Calculated properties

Within PET-OMAD-S (machine-learned potential), CsCl-type LaZn in Pm-3m (-2% biaxial strain in the (111) plane) is found to have a V/N of 24 Å^3/atom. Measurements on unstrained LaZn (Pm-3m) find a volume of 26.37 Å³/atom (diffraction).

Within GGA-PBE, ordered Cu2Sb0.5As0.5 in P4mm (+2.25% biaxial strain in the (001) plane) is found to have a V/N of 16 Å^3/atom.

Within PBE+rVV10L, cubic BaSnO3 in Pm-3m (-1.5% uniaxial strain along [110]) is found to have a V/N of 14 Å^3/atom. In the lab, unstrained BaSnO3 (Pm-3m) shows a volume of 13.87 Å³/atom (diffraction).

WC-type WN (+3% biaxial strain in the (0001) plane) was studied in LDA, where its V/N equals 10 Å^3/atom. In experiments on unstrained WN (P-6m2), the volume is 10.23 Å³/atom (diffraction).

Within GGA-PBE, Hf2V3Ge in P63/mmc is found to have a V/N of 17 Å^3/atom.

Within GGA-PBE, HfNb2Fe2Al6 in Pmmn is found to have a V/N of 16 Å^3/atom.

pyrophanite (MnTiO3) in R-3 was studied in PBE+U, where its V/N equals 11 Å^3/atom. Experimentally, it has a volume of 10.89 Å³/atom (diffraction).

diamond cubic Sn (+0.5% biaxial strain in the (001) plane) was studied in GFN1-xTB (tight binding), where its V/N equals 35 Å^3/atom. Experimentally, unstrained Sn (Fd-3m) has a volume of 34.19 Å³/atom (diffraction).